Computed values

## monoclinic AlGaInSb3 (Cm)
HSE06 hybrid DFT results
calculated maximum gap around the Fermi energy: 0.946 eV
calculated E_gap (HOMO-LUMO): 0.946 eV

## pyrite-type RuO2, Si_O, 3.12% Si-doped
HISS results
D(E) averaged from about 0.4 eV below to about 0.4 eV above E_F: 0.193 states/eV per atom

## monoclinic VNaO2F2 (P21), Ta_V, 1/4 substitution
HSE06 hybrid DFT results
calculated maximum gap around the Fermi energy: 4.069 eV
calculated E_gap (HOMO-LUMO): 4.069 eV

## cubic GaNiIrMg (F-43m), Ca_Mg, 12.5% Ca-doped
r2SCAN meta-GGA results
a: 6.028 Å
average bond length at the dopant site (8 nearest neighbors): 2.701 Å
relative change in mean atomic volume: 2.045 %

## Ba3Mg4Zn4 (I-42m)
r2SCAN+SOC results
D(E) averaged from about 0.4 eV below to about 0.4 eV above E_F: 0.785 states/eV per atom

## tetragonal GaNi2Si (P4/mmm)
MACE-MPA-0 (machine-learned potential) results
bulk elastic modulus: 152 GPa

## monoclinic Ag2CO3, Sn_Ag, 1/12 substitution
WC results
remark: doubtful: it includes the strain energy of another functional's geometry
substitution energy: -0.74 eV

## monoclinic MoW3SSe7 (Pm), W_Se (q = 0) (site 4 of 7), 24-atom supercell
DD-r2SCANH results
remark: doubtful: the moment doesn't fit the electron count, so bands are partly filled on this k-mesh
calculated maximum gap around the Fermi energy: 0.502 eV
calculated E_gap (HOMO-LUMO): 0.000 eV
total magnetic moment per cell: 1.5 μ_B
maximum atom-resolved spin moment: 1.040 μ_B

## V6FeIr (Pm-3), Co substituting for Fe, 1 in 4
DFT-LDA results
D(E) averaged from about 0.4 eV below to about 0.4 eV above E_F: 0.867 states/eV per atom

## ZrTaC, (110) film, about 9 Å thick (on the ordered crystal's own axes), with Ge for the outermost C
r2SCAN meta-GGA results
D(E) averaged from about 0.2 eV below to about 0.2 eV above E_F: 0.720 states/eV per atom

## monoclinic GaInAg2Se2Te2(100) surface (C2), film thickness 15.6 Å
HSE06 hybrid DFT results
surface energy γ: 0.51 J m-2

## Ti3Te (P1)
r2SCAN+SOC results
D(E) averaged from about 0.4 eV below to about 0.4 eV above E_F: 0.814 states/eV per atom

## orthorhombic VCoO4 (Cmcm), Se_O (2-fold site), 1/24 substitution
DFT (PBEsol) results
a: 5.435 Å
unit-cell parameter b: 8.275 Å
cell length c: 5.765 Å
average bond length at the dopant site (2 nearest neighbors): 2.220 Å
relative change in mean atomic volume: 2.630 %

## tetragonal Cu3Ag2(110) surface (P4/nmm), film thickness 8.1 Å
HSE06 hybrid DFT results
remark: doubtful: it includes the strain energy of another functional's geometry
surface energy γ: 1.05 J m-2

## MgHf5Ir6 (C2/m), Pt substituting for Ir (next to 6 Hf, 4 Ir and 2 Mg), 1 in 12
SCAN+rVV10 results
substitution energy: -0.13 eV

## TiTa5NiPt (Pmm2)
DFT (PBEsol) results
D(E) averaged from about 0.4 eV below to about 0.4 eV above E_F: 0.766 states/eV per atom
G_VRH: 107.6 GPa
polycrystalline Young's modulus (Hill): 277.7 GPa
Γ-point frequency of the computational cell's topmost phonon branch: 346.2 cm-1
ΔE_mix vs. P-4m2 TiTa5Pt2 and P-4m2 TiTa5Ni2: 2.795 meV/atom
VRH Poisson's ratio: 0.291

## orthorhombic GaCuZr (Imm2)
r2SCAN meta-GGA results
a: 4.171 Å
unit-cell parameter b: 6.495 Å
cell length c: 7.250 Å

## tetragonal Ni6VSi (P4/mmm)
DFT-LDA results
remark: doubtful: the average over energy may be far from the value at the Fermi level itself, and can even change the other way
D(E) averaged from about 0.4 eV below to about 0.4 eV above E_F: 0.805 states/eV per atom

## cubic ZnCu7 (Fm-3m), C_i (q = 0), Cu-rich case, periodic cell with 32 atoms
PET-OMat-S (machine-learned potential) results
formation energy E_f: 2.45 eV

## monoclinic Ti2STe3 (Pm), Sb_Te (site 2 of 3), 1/12 substitution
r2SCAN+SOC results
D(E) averaged from about 0.4 eV below to about 0.4 eV above E_F: 0.398 states/eV per atom

## InAuAs2 (C2/m)
MACE-MPA-0 (machine-learned potential) results
bulk elastic modulus: 46 GPa

## monoclinic ZnCdSSe (Pm), v_Se (q = 0) (site 1 of 4), 32-atom supercell
r2SCAN meta-GGA results
calculated maximum gap around the Fermi energy: 1.610 eV
calculated E_gap (HOMO-LUMO): 1.610 eV
experiment: Cd0.5Zn0.5S0.5Se0.5 (wurtzite, P63mc): band gap 2.43 eV (film, 300 K, optical transmission)

## monoclinic ZrO2 (C2/m)
HSE06 hybrid DFT results
separation of the closest pair of atoms: 2.042 Å

## La3CoBi (I4/mcm)
MACE-MPA-0 (machine-learned potential) results
remark: doubtful
cell volume per atom: 29.8 Å³/atom